First-principles data

Crystal & Symmetry & System & Theory & Volume [Å³ per atom] & experimental value \\
\hline
In3GaPAs3 & P3m1 & - & DFT (LDA) & 25 & - \\
MgBiO3 & R-3 & biaxial ε∥ = -1%, (10-10) plane & DFT (r2SCAN) & 13 & - \\
RuIn3 & P42/mnm & - & MACE-MPA-0 (machine-learned potential) & 23 & - \\
RhAg4 & I4/m & - & MACE-MPA-0 (machine-learned potential) & 17 & - \\
GaAl2PAs2 & I-4m2 & under uniaxial strain of +1% in the [001] direction & vdW-DF3-opt1 & 22 & - \\
ZrTi3O2S2 & P3m1 & - & optB88-vdW & 13 & - \\
TaWMo2P4 & Fmm2 & - & PET-OMat-S (machine-learned potential) & 15 & - \\
tellurium & R-3 & at 1 GPa & DFT (LDA) & 31 & Te (P3221) at ambient pressure: volume 33.77 Å³/atom (diffraction) \\
B2Al4P5As & P3m1 & +1.5% biaxial strain in the (0001) plane & AM05 & 18 & - \\
Y2SnMoO8 & I-4 & - & AM05 & 12 & - \\
LaScNi2Sn2 & P-3m1 & - & OFR2 & 20 & - \\
MgHgZn2S4 & R3m & biaxial ε∥ = -2.4%, (0001) plane & DFT-PBEsol & 21 & - \\
Mg2Sc6BO & Fm-3m & - & hybrid DFT (HSE06) & 20 & - \\
Cu3Au-type MnPt3 & - & biaxial ε∥ = +1%, (111) plane & MACE-MPA-0 (machine-learned potential) & 15 & unstrained MnPt3 (Pm-3m): volume 14.83 Å³/atom (diffraction) \\
Ga5NSb4 & Cm & - & DFT (r2SCAN) & 24 & - \\
FeNi5 & Cmmm & - & DFT (r2SCAN) & 11 & - \\